First-principles data

At the r2SCAN+U level, Cr2Ga4O9 [#165] (at 600 K) shows a lattice component of thermal conductivity (κl) of 6.4 W/m-K, a kL (no isotope scattering) of 6.5 W/m-K, a κL at 100 nm grain size of 4.5 W/m-K, a lattice thermal diffusivity of 1.6 mm²/s, a CV per unit volume of 3.92 MJ/(m³ K) and a heat-capacity-weighted anharmonic linewidth-to-frequency ratio in percent of 3.2.

At the r2SCAN+rVV10 level, γ-InSe [R3m] (at 300 K) shows a lattice thermal conductivity along the a axis of 12 W/m-K, a lattice thermal conductivity along the b axis of 12 W/m-K and a κph ∥ c of 1.6 W/m-K. Measurements on it find a thermal conductivity of 8.5 W/(m K) (in the basal plane, 295 K, beam-offset time-domain thermoreflectance) and a thermal conductivity of 1.74 W/(m K) (γ, along c).

At the r2SCAN level, LaO2Rb [#166] (at 600 K) shows a lattice component of thermal conductivity (κl) of 2.1 W/m-K, a kL (no isotope scattering) of 2.1 W/m-K, a κL at 100 nm grain size of 1.9 W/m-K, a lattice thermal diffusivity of 1.0 mm²/s, a CV per unit volume of 2.04 MJ/(m³ K) and a heat-capacity-weighted anharmonic linewidth-to-frequency ratio in percent of 7.5.

According to r2SCAN+rVV10, In2S3 [Cmc21] (at 600 K) has a lattice component of thermal conductivity (κl) of 1.5 W/m-K, a kL (no isotope scattering) of 1.5 W/m-K, a κL at 100 nm grain size of 1.2 W/m-K, a lattice thermal diffusivity of 0.89 mm²/s, a CV per unit volume of 1.70 MJ/(m³ K) and a heat-capacity-weighted anharmonic linewidth-to-frequency ratio in percent of 5.6.

At the r2SCAN level, Bi2Al4O9 [Pbam] (at 600 K) shows a lattice component of thermal conductivity (κl) of 4.3 W/m-K, a kL (no isotope scattering) of 4.3 W/m-K, a κL at 100 nm grain size of 3.2 W/m-K, a lattice thermal diffusivity of 1.4 mm²/s, a CV per unit volume of 3.13 MJ/(m³ K) and a heat-capacity-weighted anharmonic linewidth-to-frequency ratio in percent of 2.9.

According to r2SCAN+rVV10, BaBi2Ca2 [#164] (at 600 K) has a lattice component of thermal conductivity (κl) of 1.4 W/m-K, a kL (no isotope scattering) of 1.4 W/m-K, a κL at 100 nm grain size of 1.1 W/m-K, a lattice thermal diffusivity of 1.3 mm²/s, a CV per unit volume of 1.03 MJ/(m³ K) and a heat-capacity-weighted anharmonic linewidth-to-frequency ratio in percent of 2.9.

At the r2SCAN level, B3GdLi6O9 [#14] (at 300 K) shows a lattice thermal conductivity along the a axis of 1.6 W/m-K, a lattice thermal conductivity along the b axis of 2.1 W/m-K and a κph ∥ c of 1.8 W/m-K.

According to r2SCAN+U, O8P2SbV [#11] (at 600 K) has a lattice thermal conductivity along the a axis of 1.6 W/m-K, a lattice thermal conductivity along the b axis of 2.0 W/m-K and a κph ∥ c of 2.0 W/m-K.